| compound | space group | system | expt. | theory | compression modulus [GPa] |
|---|---|---|---|---|---|
| CdHgSeTe | #25 | - | - | PBEsol | 46 |
| TiCuAl4 | I4/mmm | - | - | PBEsol | 83 |
| MoSiAs | #129 | - | - | PET-OMAD-S (machine-learned potential) | 161 |
| GeSiC$_{2}$ | #160 | (0001) plane strained biaxially by +2.4% | - | PBEsol | 151 |
| MgHg2Te3 | I-4m2 | - | - | PET-OMAD-S (machine-learned potential) | 36 |
| RhAg$_{3}$Sc$_{4}$ | #229 | - | - | PBEsol | 106 |
| Ir$_{3}$Hf | #221 | - | bulk modulus 297.9 GPa (sound velocity) | LDA | 326 |
| HfTaC2 | P4/nmm | - | - | PET-OMAD-S (machine-learned potential) | 267 |
| WVHfC$_{2}$ | #160 | - | - | PBEsol | 254 |
| Hf$_{2}$TaC$_{3}$ | #164 | - | - | r2SCAN | 277 |
| rocksalt RbCl | - | - | bulk modulus 15.6 GPa (ultrasonic) | PBE | 14 |
| CuAu-ordered Ga$_{2}$PAs | #115 | (001) plane strained biaxially by -3% | - | PBEsol | 91 |
| Ca2TeSe | P4/mmm | - | - | PBEsol | 45 |
| rhombohedral Al$_{4}$C$_{3}$ | - | P = 5 GPa | Al4C3 (R-3m) at ambient pressure: bulk modulus 233 GPa | PET-OMAD-S (machine-learned potential) | 179 |
| TiTaC2 | P4/mmm | - | - | r2SCAN | 304 |
| NiAs-type NiS | - | - | bulk modulus 156 GPa (NiAs type, isothermal, powder XRD) | PET-OMat-S (machine-learned potential) | 129 |
| TiMgB$_{4}$ | #47 | - | - | PBEsol | 203 |
| BeCdSSe | #160 | - | - | PBEsol | 66 |
| LiH | Fm-3m | - | bulk modulus 33.6 GPa (polycrystal, 298 K, isothermal, 7Li isotope, Murnaghan fit, static compression) | PET-OMAD-S (machine-learned potential) | 37 |
| fergusonite NbLaO$_{4}$ | - | P = 12 GPa | NbLaO4 (C2/c): bulk modulus 111 GPa (high-pressure study to 3.3 GPa) | PBEsol | 187 |
| BAlPSb | #156 | - | - | PET-OMAD-S (machine-learned potential) | 87 |
| B3 AlP | - | - | bulk modulus 95 GPa | LDA | 90 |
| MgHgSe2 | P3m1 | - | - | PBEsol | 49 |
| B2 TiOs | Pm-3m | - | - | PBEsol | 271 |